r2SCAN+rVV10 gives monoclinic Y4Te3Se2S2 in #12 an elastic shear modulus of 25 GPa and a Young's modulus (Y) of 65 GPa.
Boltzmann equation in r2SCAN predicts that sulvanite NbCu3S4 has a relative coherence contribution to the lattice thermal conductivity at 300 K (BTE, r2SCAN) of 2.73 %, a ratio of maximum to minimum directional lattice thermal conductivity at 300 K from the Boltzmann transport equation with the r2SCAN functional of 1.00, a r2SCAN phonon thermal conductivity κph in the direction of poorest heat conduction at 300 K of 4.24 W/(m·K), a r2SCAN BTE mode-averaged phonon linewidth normalized by frequency at 300 K of 2.39 % and a Tr(κL)/3 at 300 K from DFT (r2SCAN) and the Boltzmann transport equation of 4.24 W/(m·K). As measured, it has a thermal conductivity of 2.71 W/(m K) (polycrystal, 323 K, laser flash).
r2SCAN+rVV10 predicts that orthorhombic Pd2ScBa in #59 has a degree of current spin polarization (negative when minority-spin dominated) of 0.00 %, an rms group velocity of electrons at the Fermi energy of 4.11 10⁵ m/s, an ωp,min over all directions of 2.48 eV, a ρ0λ of 22.6 10⁻¹⁶ Ω m², a (ρλ)_min (best transport axis) of 16.2 10⁻¹⁶ Ω m² and a ρλ along the worst axis of 35.3 10⁻¹⁶ Ω m².
r²SCAN gives tetragonal LuBa2O4 in #139 an elastic shear modulus of 47 GPa and a Young's modulus (Y) of 122 GPa.
r²SCAN gives monoclinic Pt8PdTc2 in #12 a volumetric mass density of 18.74 g/cm3, an energy above the convex hull of competing phases of -1 meV/atom, an energy of cohesion of 5.78 eV per atom and a D(EF) of 0.94 per eV per atom.
r²SCAN predicts that AgAlGeO4 in R3c has an elastic shear modulus of 21 GPa and a Young's modulus (Y) of 56 GPa.
Kwant, on bands from HSE06 with spin-orbit coupling predicts that CsAg5S3 in Pmma (plane: (0 1 0), donors: 10, acceptors: 10, bias: 0.3, permittivity: 22.4) (remark: with a chosen permittivity of 22.4) has a J_tunnel at 0.3 V reverse bias of 4.9 log₁₀ of A/cm², a tunneling resistance-area product (RA) at zero bias of -3.9 log₁₀ of Ω cm² and a peak forward tunneling current density of 1.99 log₁₀ of A/cm².
r²SCAN predicts that NaAg6Al6 in Immm has an elastic shear modulus of 31 GPa and a Young's modulus (Y) of 83 GPa.
r2SCAN+rVV10 predicts that orthorhombic Cd3Te2S in #36 has a ΔHf of -0.59 eV per atom.
r²SCAN gives UNiAs2 in P4/nmm a volumetric mass density of 10.14 g/cm3, an energy above the convex hull of competing phases of 20 meV/atom, an energy of cohesion of 4.73 eV per atom and a D(EF) of 0.58 per eV per atom.
derived from AMSET without the carriers' screening of phonons (r2SCAN's bands fitted to HSE06's, with spin-orbit coupling), and from the phonons' Boltzmann equation (r2SCAN+rVV10) gives monoclinic Bi2OS2 in #12 a maximum n-type thermoelectric figure of merit at 600 K (κL scaled from 300 K) of 0.318.
r²SCAN gives Nb12RhSn3 in Pmmm a degree of current spin polarization (negative when minority-spin dominated) of 0.00 %, an ωp,min over all directions of 1.87 eV, a free-carrier plasma frequency along the direction where it is highest of 2.39 eV, a ρ0λ of 22.4 10⁻¹⁶ Ω m², a (ρλ)_min (best transport axis) of 19.4 10⁻¹⁶ Ω m² and a ρλ along the worst axis of 29.9 10⁻¹⁶ Ω m².
r²SCAN gives trigonal Ga2ZnNiMgLi in #156 a volumetric mass density of 5.49 g/cm3, an energy above the convex hull of competing phases of 111 meV/atom, an energy of cohesion of 2.74 eV per atom and a D(EF) of 0.31 per eV per atom.
r²SCAN predicts that beta-Ca2SiO4 in P21/c has an elastic shear modulus of 56 GPa and a Young's modulus (Y) of 144 GPa. When Ca2SiO4 (phase not stated) is measured, the Young's modulus is 140 GPa.
DD-RSH-CAM with spin-orbit coupling predicts that rhombohedral InScTe3 in #160 has a calculated VBM–CBM gap of 1.07 eV.
r²SCAN predicts that orthorhombic CrFeMgO4 in #74 has a volume per atom of 10.5 Å^3/atom.
r²SCAN gives the (130) surface of Hf4In5Al in P4/m a WF of 4.07 eV.
r2SCAN+rVV10 gives Cu2MgSiSeS3 in Cm a total magnetic moment per atom of 0.00 Bohr magnetons per atom.
phonons alone in r2SCAN, at 300 K gives hexagonal Ga2Mo2C in #194 an electronic mean free path ℓ at T = 300 K from r²SCAN, with any spin–orbit coupling correction included of 6.5 nm and an intrinsic (phonon-limited) resistivity ρe-ph at T = 300 K (r²SCAN plus SOC correction, if any) of 27.55 μΩ cm.
r²SCAN gives the tetragonal GaFeMgO4(100) surface in #91 a surface energy γ of 1.70 J/m^2.
r2SCAN+rVV10 gives KZnScTe3 in Cmcm a ΔHf of -1.16 eV per atom.
r²SCAN gives orthorhombic TcP3 in #62 a compression modulus of 169 GPa.
spin-polarised G0W0@r2SCAN (with r2SCAN+U's spin-orbit coupling added) predicts that distorted infinite-layer FeCaO2 (start: r²SCAN) has a r2SCAN+G0W0 band gap with SOC of 1.92 eV, an exchange splitting of the conduction band edge from G0W0 on top of r2SCAN including spin-orbit coupling of 0.00 eV and a r2SCAN+G0W0+SOC separation between the conduction band edge and the lowest unoccupied d state of 0.00 eV.
Boltzmann equation in r2SCAN+U predicts that CuGaTeO6 in P42nm (temperature: 300) (remark: without scattering by spins) has a r2SCAN+U BTE lattice thermal conductivity κ_lat at 300 K, averaged over x, y and z of 23.69 W/(m·K), a lattice thermal conductivity κl along the lowest-conductivity direction, calculated with r²SCAN+U at 300 K of 21.47 W/(m·K) and a r2SCAN+U anisotropy ratio (max/min) of the lattice thermal conductivity at 300 K of 1.31.